First-principles data

| Compound | Symmetry | Case | experiment | Theory | Remark | Result |
|---|---|---|---|---|---|---|
| InScSe3 | P2_1/m | - | - | PET-OMAD-S (machine-learned potential) | - | GH 14.40 GPa; Young's modulus (Voigt–Reuss–Hill average) 37.28 GPa; Poisson's ratio from the Hill-averaged bulk and shear moduli 0.294; longitudinal sound speed in the polycrystalline material 3.162 km/s; aggregate shear-wave velocity VS 1.708 km/s; elastic Debye temperature θD 189.9 K |
| AuGaS2 | I-42d | - | - | BEEF-vdW | without LO-TO splitting | highest optical phonon frequency at Γ 328 cm^-1 |
| Bi2O4Sr3Te2 | R-3m | - | - | rVV10 | - | elastic Debye temperature θD 209.3 K |
| cubic Sr2Si | Fm-3m | - | - | PBEsol on HSE06 bands+SOC | - | electron mobility averaged over all directions at room temperature 62.78 cm²/Vs; 300 K electron mobility averaged within the strain plane 62.78 cm²/Vs; μe at room temperature (⊥ strained plane) 62.78 cm²/Vs; direction-averaged hole drift mobility at room temperature 15.60 cm²/Vs; average hole mobility in the strained plane at room temperature 15.60 cm²/Vs; component of the hole mobility tensor normal to the strained plane at room temperature 15.60 cm²/Vs |
| Hf4Mg3Zr2 | P-1 | - | - | AM05 | - | mean density of states in a window of roughly ±0.2 eV centred on EF 0.592 states/eV per atom |
| InAl5As3P3 | P3m1 | -3% biaxial strain in the (0001) plane | - | HSE06 | - | lowest zone-centre optic mode frequency (negative when imaginary) 38.86 cm^-1 |
| Zn2PBr | I-42d | - | - | RS-DDH | - | theoretical minimum direct band gap 3.028 eV |
| AgGaSe2 | P-4m2 | +1.6% uniaxial strain along [110] | unstrained AgGaSe2 (I-42d): band gap = 1.83 eV | HSE06 | - | theoretical electronic band gap 0.90 eV |
| Hg5Se2Te4Zn | P3m1 | - | - | PBEsol | - | GH 14.96 GPa; Young's modulus (Voigt–Reuss–Hill average) 40.46 GPa; C11 69.34 GPa; C12 34.87 GPa; C13 31.29 GPa; C33 76.87 GPa |
| ScGaO3 | P63/mmc | - | - | CHGNet 0.3.0 (machine-learned potential) | without LO-TO splitting | highest optical phonon frequency at Γ 653 cm^-1 |
| reidite (O4SiZr) | I4_1/a | at a pressure of 10 GPa | O4SiZr (tetragonal, I41/amd) at ambient pressure: static permittivity = 12 | r²SCAN | - | static dielectric constant 14.1 |
| Ca2H6Ru | Fm-3m | - | - | PBEsol | - | compression modulus 61 GPa |
| Al4As4CdS | R3m | (0001) biaxial strain, ε = +1.5% | - | mTASK | - | theoretical minimum direct band gap 3.299 eV |
| AlAsInP | P3m1 | at a pressure of 2 GPa | - | LDA | - | theoretical minimum direct band gap 1.155 eV |
| In4P3Sb | R3m | - | - | GFN1-xTB (tight binding) | without LO-TO splitting | highest optical phonon frequency at Γ 337 cm^-1 |
| CN3NbW3 | Amm2 | - | - | PBEsol | - | lowest zone-centre optic mode frequency (negative when imaginary) 128.5 cm^-1; electron-phonon coupling parameter 0.597; electronic mean free path at room temperature 5.651 nm |